Simulation summary

With r²SCANh, we obtain for ThNH in Pnma a formation enthalpy of -1.42 eV per atom. Calculations on (N2H4)(Se6Br4) in P-1 with r²SCAN+D4 yield a formation enthalpy of -0.10 eV per atom. With r²SCAN, we obtain for CdPd2F6 in P21212 a net spin moment of 0.00 μB/atom. With PBE, we obtain for KSiF5 in P42/mmc a mass density of 1.92 g cm⁻³, a ΔE vs. competing phases of 58 meV/atom and a cohesive energy (E_coh) of 4.69 eV per atom. Calculations on Fr4SnBi2Te in Cm with r²SCAN+rVV10 yield a calculated band gap Eg of 0.57 eV. With r²SCAN+U, we obtain for LiV2F6 in R3 a mass density of 3.52 g cm⁻³ and a ΔE vs. competing phases of 39 meV/atom. Calculations on Zr3Mn2 in I4/mmm with r²SCAN yield an average volume per atom of 19.8 Å³ per atom. With rev-vdW-DF2, we obtain for LiGaSe2 in P3121 a formation enthalpy of -0.83 eV per atom. Calculations on Fe2CoSi in P4/nmm with r²SCAN yield a highest magnetic moment on any atom of 2.79 μB, a saturation magnetization of 1.52 T, an abs((N_↑ − N_↓)/(N_↑ + N_↓)) at EF of 26 % and an energy of the lowest non-ferromagnetic order relative to the ferromagnetic state of 111.8 meV per magnetic atom. Experimentally, Fe2CoSi (F-43m) has a saturation moment per atom of 1.22 μB (polycrystal, 5 K, SQUID magnetometry at 5 T). Calculations on MgNiSn in F-43m with r²SCAN yield a ΔE vs. competing phases of -10 meV/atom. With r²SCAN, we obtain for ReMn in Pnma (no spin) an average volume per atom of 12.7 Å³ per atom. Calculations on TlAlCrF7 in Pc with HSE06 yield a calculated min. direct gap of 4.44 eV.